Mo2GaC (space group No. 160) was studied in PET-OMAD-S (machine-learned potential), where its shear modulus (Hill average) equals 86.39 GPa, its Young's modulus (Hill average) equals 223.3 GPa, its elastic constant C11 equals 257.1 GPa, its elastic constant C12 equals 94.41 GPa, its elastic constant C13 equals 164.1 GPa and its elastic constant C33 equals 294.0 GPa. K2TeCl4I2 (space group I4/m) was studied in DFT-r2SCAN, where its hole mass (harmonic mean over directions) equals 1.442 m_e, its shear modulus (Hill average) equals 5.02 GPa, its Young's modulus (Hill average) equals 12.95 GPa, its elastic constant C11 equals 15.32 GPa and its elastic constant C12 equals 3.76 GPa. Within SCAN, VCr (space group No. 74) is found to have a density of states within about 0.2 eV of the Fermi level of 0.757 states/eV per atom and a mean Fermi velocity of 4.210 10⁵ m/s. Within PBEsol+SOC, NpCo2Ge2 (space group No. 139) is found to have a density of states within about 0.2 eV of the Fermi level of 1.651 states/eV per atom, a largest spin moment on one atom of 3.054 μB and a largest orbital moment on one atom, in size of 3.085 μB. Ta3NbW2Ag2 (space group No. 25) (at 12 GPa) was studied in DFT-r2SCAN, where its lattice constant a equals 3.249 Å, its lattice constant b equals 6.489 Å, its lattice constant c equals 6.220 Å, its density equals 15.44 g/cm³, its mean distance to the nearest neighbour equals 2.746 Å and its shortest distance from W to its first shell of neighbours equals 2.721 Å. In6Ag2Ga (space group No. 164) was studied in DFT-r2SCAN, where its density of states within about 0.2 eV of the Fermi level equals 0.368 states/eV per atom. Within DFT-PBEsol, KTiTe2 (space group No. 160) is found to have a longitudinal speed of sound in a polycrystal of 3.487 km/s, a transverse speed of sound in a polycrystal of 2.007 km/s and an elastic Debye temperature of 216.6 K. Within PET-OMat-S (machine-learned potential), YPd2Al3 (space group P6/mmm) is found to have a lowest optical phonon at the zone centre (negative if imaginary) of 97.96 cm⁻¹. Within r2SCAN+D3(BJ), C4H10O (space group No. 1) is found to have a volume of 7.4 Å³ per atom. When it is measured, the volume is 7.99 Å³/atom (110 K, diffraction). Mg2AgF5 (space group No. 63) (biaxially strained by +2% in the (001) plane) was studied in DFT-HSE06, where its volume equals 13.0 Å³ per atom. Mg3ZnSn2Si2O12 (space group P1) was studied in DFT-PBEsol, where its energy of formation equals -2.32 eV per atom. C4H4N2O3 (space group No. 2) (at 1.5 GPa) was studied in r2SCAN+D4, where its mean electron mass equals 2.03 electron masses.